| Compound | Space group | Case | Functional | Remark | Calculated E_gap [eV] | experiment |
|---|---|---|---|---|---|---|
| MgHf4TiNi6 | Imm2 | - | r²SCAN | - | 0.00 | - |
| Al5Co4V | No. 123 | - | HSE | - | 0.00 | - |
| A15 BiNb3 | - | - | LDA | - | 0.00 | band gap = 0 eV (A15, a metal, no gap) |
| InY3S | No. 63 | - | HSE | - | 0.00 | - |
| Hf3PTe3 | No. 11 | (010) facet, 5.7 Å film | GGA-PBEsol | - | 0.00 | - |
| In6Pd2Rh | No. 164 | (0001) facet, 10.8 Å film | HSE | - | 0.00 | - |
| CaHgBr2 | R-3m | (11-20) surface, 18.7 Å film | rev-vdW-DF2 | doubtful: the result may owe much to the strain of another method's geometry | 1.62 | - |
| PtAgCu2 | P4/mmm | (110) surface, 3.9 Å film | HISS | - | 0.00 | - |
| CuMoTi6 | No. 139 | (100) facet, 8.6 Å film | SOGGA | - | 0.00 | - |
| Ti4Ru | R-3m | - | HSE | - | 0.00 | - |
| CuSrSeF | No. 129 | (100) facet, 6.0 Å film | N12-SX | - | 1.67 | CuSrSeF (P4/nmm): band gap = 2.8 eV (film, UV-vis-NIR optical transmission) |
| Cs2PdI2Cl4 | I4/mmm | - | TM | - | 1.32 | - |
| PdTeO3 | No. 11 | nanosheet, 2 layers | rVV10 | - | 0.83 | - |
| VTi2WC4 | No. 160 | (11-20) facet, 6.0 Å film | SOGGA | - | 0.00 | - |
| RhLaBa2O6 | No. 225 | - | GGA-PBEsol | - | 0.00 | - |
| Mo2Se3Te | No. 6 | nanosheet, 2 layers | rVV10 | - | 0.00 | Mo2Se3Te (alloy, P63/mmc): optical gap = 1.42 eV (1 layer, photoluminescence peak) |